Simulation summary

At the r2SCAN meta-GGA level, orthorhombic Fe4O5 [Cmcm, no. 63] shows a ΔE_f of -1.5 eV per atom.
According to r2SCAN+rVV10, tetragonal La4SbTe7 [P-4m2, no. 115] has a ΔE_f of -1.6 eV per atom.
According to r2SCAN meta-GGA, monoclinic Sr3ZnIn [P2_1/m, no. 11] has a ΔE_f of -0.3 eV per atom.
According to r2SCAN meta-GGA, L10 MnPd has a ΔE_f of -0.5 eV per atom.
According to r2SCAN meta-GGA, monoclinic Sm2Dy3Ga4 [P2_1/c, no. 14] has a ΔE_f of -0.7 eV per atom.
According to HSE06 hybrid DFT, tetragonal Cs3MnF7 [P4/mbm, no. 127] has a ΔE_f of -2.8 eV per atom.
When ZrMn2 (P63/mmc) is measured, the formation enthalpy is -74.1 kJ/mol (powder, high-temperature direct synthesis calorimetry). According to r2SCAN meta-GGA, ZrMn2 [P63/mmc] has a ΔE_f of -0.2 eV per atom.
At the r2SCAN+D4 level, trigonal CdSb4Te7 [P-3m1, no. 164] shows a ΔE_f of -0.2 eV per atom.
At the r2SCAN meta-GGA level, trigonal Ba6Pt2Zn [P-31m, no. 162] shows a ΔE_f of -0.5 eV per atom.
According to HSE06+D3, orthorhombic GeH4 [P2_12_12_1, no. 19] has a ΔE_f of 0.1 eV per atom.
According to vdW-DF-cx, trigonal Ba4Te2I3 [P-3m1, no. 164] has a ΔE_f of -1.7 eV per atom.
According to HSE06 hybrid DFT, monoclinic Li2SnSe3 [Cc, no. 9] has a ΔE_f of -0.9 eV per atom.
At the r2SCAN+rVV10 level, rhombohedral Bi2InTe4 [R-3m, no. 166] shows a ΔE_f of -0.3 eV per atom.
According to r2SCAN+rVV10, cubic Ca6HfO8 [Fm-3m, no. 225] has a ΔE_f of -3.4 eV per atom.
At the r2SCAN+rVV10 level, hexagonal BaTaSe3 [P6_3/mmc, no. 194] shows a ΔE_f of -1.5 eV per atom.
According to r2SCAN+rVV10, cubic Pd7Te [Fm-3m, no. 225] has a ΔE_f of -0.1 eV per atom.
According to HSE06 hybrid DFT, tetragonal Cd2SnGeP4 [I-4, no. 82] has a ΔE_f of -0.2 eV per atom.
At the r2SCAN+rVV10 level, Sr4CdTl3 [I4/mmm] shows a ΔE_f of -0.5 eV per atom.
As measured, GaTe (C2/m) has a formation enthalpy of -78 kJ/mol, or -0.40421 eV/atom (298 K, calorimetry). According to r2SCAN+rVV10, beta-GaTe has a ΔE_f of -0.4 eV per atom.
At the r2SCAN+U level, monoclinic Sc3GaTi2O10 [P2_1, no. 4] shows a ΔE_f of -3.4 eV per atom.
According to r2SCAN+rVV10, orthorhombic TlMgSbO4·6H2O [Pmn2_1, no. 31] has a ΔE_f of -1.3 eV per atom.
At the r2SCAN meta-GGA level, tetragonal Cu4TiTe4 [I-42m, no. 121] shows a ΔE_f of -0.4 eV per atom.
In experiments on GaSb (ZnS type, F-43m), the formation enthalpy is -41.7 kJ/mol (298 K). At the HSEsol level, 2H-GaSb shows a ΔE_f of -0.2 eV per atom.
At the r2SCAN meta-GGA level, rhombohedral Mg2Pd3In [R-3m, no. 166] shows a ΔE_f of -0.5 eV per atom.
According to r2SCAN+rVV10, tetragonal YScZn [P4/nmm, no. 129] has a ΔE_f of -0.2 eV per atom.
At the r2SCAN meta-GGA level, monoclinic Cu2ZnSiSe2S2 [Pc, no. 7] shows a ΔE_f of -0.6 eV per atom.
At the DFT (PBEsol) level, hexagonal HfRuGa [P-62m, no. 189] shows a ΔE_f of -0.6 eV per atom.
According to r2SCAN meta-GGA, monoclinic LaB3O6 [C2/c, no. 15] has a ΔE_f of -3.0 eV per atom.
At the r2SCAN meta-GGA level, orthorhombic TmRuZn [Pnma, no. 62] shows a ΔE_f of -0.4 eV per atom.
According to r2SCAN meta-GGA, TcAl [P4/nmm] has a ΔE_f of -0.5 eV per atom.
According to r2SCAN+rVV10, trigonal MgCdTeS [P3m1, no. 156] has a ΔE_f of -1.0 eV per atom.
When GaO(OH) (Pnma) is measured, the formation enthalpy is -705.1 kJ/mol (powder, from solubility measurements and heat-capacity entropy). At the HSE06 hybrid DFT level, β-GaO(OH) [Pmn21] shows a ΔE_f of -1.6 eV per atom.